When LuTe (space group Fm-3m) (keeping the LaTe lattice) is calculated with GGA-PBE (remark: without LO-TO splitting), the top optical phonon is 92 cm-1.

When AuIn2Sn2Sb (space group R3m) is calculated with PET-MAD-S 1.6 (machine-learned potential) (remark: without LO-TO splitting), the top optical phonon is 135 cm-1.

We ran EAM (force field) on AgMg (space group R-3m) (remark: doubtful: it relaxed to a cell whose proportions differ from the given one's by over 8%; without LO-TO splitting) and found that its top optical phonon is 243 cm-1.

When NiTi7Si8 (space group Pm) is calculated with SevenNet-l3i5 (machine-learned potential) (remark: without LO-TO splitting), the top optical phonon is 446 cm-1.

We ran GGA-PBE on alpha-Ti (space group P63/mmc) (remark: without LO-TO splitting) and found that its top optical phonon is 179 cm-1.

When zinc-blende GaN (space group F-43m) is calculated with GGA-PBE (remark: without LO-TO splitting), the top optical phonon is 518 cm-1. When it is measured, the highest zone-centre phonon is 552 cm⁻¹.

We ran PET-OMAD-S (machine-learned potential) on WNb2TaGe4 (space group R3m) (remark: without LO-TO splitting) and found that its top optical phonon is 259 cm-1.

We ran PET-OMAD-S (machine-learned potential) on AlIn3Sb2As2 (space group C2) (remark: without LO-TO splitting) and found that its top optical phonon is 325 cm-1.

When cubic Laves phase Au2Na is calculated with GGA-PBEsol (remark: without LO-TO splitting), the top optical phonon is 221 cm-1.

When InCuTe2 (space group P3m1) is calculated with PET-MAD-S 1.6 (machine-learned potential) (remark: without LO-TO splitting), the top optical phonon is 195 cm-1.

We ran PET-OMat-S (machine-learned potential) on AgCuAl (space group P3m1) (remark: without LO-TO splitting) and found that its top optical phonon is 309 cm-1.

When LiPO3 (space group R3m) is calculated with PBE+D3 (remark: without LO-TO splitting), the top optical phonon is 1217 cm-1.

We ran PBEsol+D3(BJ) on MgI2 (space group R-3m) (-1.5% biaxial strain in the (0001) plane) (remark: without LO-TO splitting) and found that its top optical phonon is 296 cm-1.

When GaAl2P2As (space group Imm2) (+4.5% shear strain between [001] and [100]) is calculated with GGA-PBEsol (remark: without LO-TO splitting), the top optical phonon is 437 cm-1.

When a two-dimensional structure of GeSSe is calculated with GGA-PBE (remark: without LO-TO splitting), the top optical phonon is 360 cm-1.

We ran GGA-PBE on cubic diamond (C) (+1% biaxial strain in (001), no Poisson relaxation) (remark: without LO-TO splitting) and found that its top optical phonon is 1271 cm-1. As measured, unstrained C (diamond, Fd-3m) has a highest zone-centre phonon of 1332.3 cm⁻¹ (Raman).